DFT results

Y₂InGaO₆ (P6̄m2), -2% (0001) biaxial strain
functional: MACE-MPA-0 (machine-learned potential)
strain energy: 7.004 meV atom⁻¹
average in-plane stress (tensile positive): -4.225 GPa

CoAg (P6̄m2)
functional: PET-OMat-S (machine-learned potential)
cell volume per atom: 14.5 A^3/atom

InGa₃Al₂N₆ (P4̄m2), +3% (001) biaxial strain
functional: HSE06@PBE
theoretical E_gap: 2.43 eV

NbSi₄C₅ (I4̄m2)
functional: PET-OMat-S (machine-learned potential)
lowest Γ-point phonon frequency excluding acoustic modes (imaginary reported as negative): 121.8 cm^-1

WReSe₄ (P6̄m2)
functional: rev-vdW-DF2
net magnetic moment μ: 0.07 μB per atom

ferrous selenide (Cmme), P = 2 GPa
functional: rev-vdW-DF2
length of lattice vector a: 5.043 angstrom
length of lattice vector b: 5.141 angstrom
c lattice constant: 5.384 angstrom
ρ: 6.415 g/cc
mean NN distance: 2.321 angstrom
d_min(Fe–first shell): 2.321 angstrom
expt.: FeSe (Cmme): a = 5.309, b = 5.331, c = 5.487 Å (50 K, neutron powder diffraction, on the paper's own axes); FeSe (P4/nmm) at ambient pressure: density = 6.7 g/cm³ (300 K)

Fe₄Co₃Pt (P4/mmm), -2% (100) biaxial strain
functional: DFT-PBE
density of states N(E) averaged over approximately EF ± 0.2 eV: 0.960 states/eV per atom
spin polarisation of the electronic states near the Fermi level: -69.79 %
maximum local spin moment: 2.818 μB
strain energy: 2.811 meV atom⁻¹
average in-plane stress (tensile positive): -1.583 GPa

Ge₇Si₅ (P3m1), -1.5% (101̄0) biaxial strain
functional: GFN1-xTB (tight binding)
theoretical E_gap: 0.00 eV

SrTi2HfO6 (P4/mmm)
functional: DFT-PBE
formation energy from the elements: -2.71 eV/atom

NiAs-type platinum monobismuthide
functional: DFT-PBE
cell volume per atom: 23.6 A^3/atom
expt.: volume = 22.13 Å³/atom (diffraction)

WMo₂Si₆ (C222), +1.5% (010) biaxial strain, out-of-plane dimension fixed
functional: DFT-PBEsol
theoretical E_gap: 0.00 eV

CaCdF4 (P4/mmm), +0.8% biaxial strain in the (100) plane
functional: GW (G₀W₀@PBEsol)
theoretical E_gap: 6.91 eV